Computed values

intermetallic CaMgY$_2$ (space group P4/mmm), (110) surface, thickness t = 5.3 Å by HSE12s (remark: doubtful: it includes the strain energy of another functional's geometry) -> surface energy 0.77 J/m2
Sc$_5$Sb$_3$S (space group P6$_3$/mcm), Sc-site In (InSc) (8-fold site), with 3.33% indium by MS0 -> density of states within about 0.4 eV of the Fermi level 0.641 states/eV per atom
intermetallic LaRuSn$_3$ (space group I4mm) by r2SCAN -> formation energy -0.52 eV/atom
intermetallic Sr$_2$Ag$_2$Ga (space group C2/c), (100) surface, thickness t = 10.0 Å by HSE06 -> work function 2.45 eV
lithium strontium chromium fluoride (LiSrCrF$_6$) (space group P312), neutral Sr interstitial (Sr$_{i}$), 27-site supercell by PBEsol+DMFT -> largest lasting moment of a d shell in the paramagnet 3.933 μB, largest instantaneous moment of a d shell 3.960 μB
iridium boride (IrB$_3$) (space group P6$_3$/mmc), (11-20) surface, thickness t = 4.4 Å by PET-OMat-S (machine-learned potential) -> surface energy 2.12 J/m2
potassium copper selenide (KCuSe) (space group P6$_3$/mmc), Se-site P (PSe), 1 out of 8 by r2SCAN -> substitution energy 1.29 eV
FeCoPt4Ni6 (space group Immm) by EAM (force field) -> volume 11.9 Å³/atom
Mn5Si3-type Zr5Si3 (space group P63/mcm), Cd substituting for Si, 1 in 12 by r2SCAN -> lattice constant a 8.026 Å, lattice constant c 5.607 Å, mean distance from the doped site to its 11 nearest neighbours 2.998 Å, change in volume per atom 1.448 %
epsilon-FeSi-type NiSi by HSE06 -> density of states within about 0.4 eV of the Fermi level 0.237 states/eV per atom
K$_2$TiBr$_4$I$_2$ (space group C2/m) by HSE06 -> lattice constant a 13.32 Å, lattice constant b 7.551 Å, lattice constant c 7.798 Å, density 3.533 g/cm³, mean distance to the nearest neighbour 2.769 Å, β of the conventional cell 123.0 °
YBiV2O8 (space group I-4m2), H substituting for O (site 2 of 2), 12.5% H by vdW-DF2 (remark: doubtful) -> theoretical widest gap near the Fermi level 2.179 eV; vs expt.: undoped Bi0.5Y0.5VO4 (alloy, I41/amd): band gap = 2.7 eV (diffuse reflectance onset)
hafnium titanium vanadium nitride (HfTiV$_2$N$_4$) (space group R3m) by HSE06 -> density of states within about 0.2 eV of the Fermi level 0.394 states/eV per atom
Li$_2$TlAsS$_4$ (space group I-42m), (100) surface, thickness t = 13.2 Å by HSE12+SOC -> electron affinity 3.83 eV
In$_7$PAsSb$_5$ (space group P1), neutral missing Sb atom (VSb) (site 3 of 5), 28-site supercell by r2SCAN -> mean outward shift of the defect site's first shell of neighbours -0.269 Å, largest shift of a host atom 0.808 Å
intermetallic Cr$_{12}$Ga$_2$Sn (space group I4/m) by r2SCAN -> formation energy 0.27 eV/atom